At the r2SCAN+rVV10 with HSE06 band edges level, orthorhombic Ti2Se(100) on a cubic LiCl(100) substrate (remark: this method failed a lab check: a barrier's change between two metals on one substrate) shows an electron barrier of 2.98 eV and a hole barrier of 4.92 eV.

According to r2SCAN+rVV10 with HSE06 band edges, the monoclinic Ba3P14(010)/tetragonal SnO2(110) heterojunction has a valence offset (film less substrate) of 2.04 eV and a conduction offset (film less substrate) of 1.62 eV.

At the r2SCAN+rVV10 level, a cubic Cu(100)/monoclinic Hf2Te(001) junction shows a work of separation of 1.86 J/m², a shortest distance across of 2.65 Å and a contact potential of 1.18 eV.

At the r2SCAN+rVV10 level, Pm-3m FeCo(110) on Fm-3m SrF2(111), fit 2 shows a shortest distance across of 2.13 Å and an interface dipole of 1.50 eV.

At the r2SCAN+rVV10 level, a hexagonal Pt2B(0001)/cubic AlSb(110) junction, fit 3 shows a shortest distance across of 2.42 Å and an interface dipole of 1.05 eV.

According to r2SCAN+rVV10, a cubic Ca(111)/tetragonal Nb3Si2(110) junction has a work of separation of 2.54 J/m², a shortest distance across of 2.98 Å and a contact potential of -1.49 eV.

At the r2SCAN+rVV10 level, a cubic BaO(100)/orthorhombic FeAs2(101) junction shows a work of separation of 0.863 J/m², a shortest distance across of 1.82 Å and an interface dipole of -2.30 eV.

At the DFT-r2SCAN level, zirconium telluride (ZrTe) (I41md) shows a volume of 24.3 Å³/atom. Experimentally, ZrTe (P-6m2) has a volume of 23.63 Å³/atom (diffraction).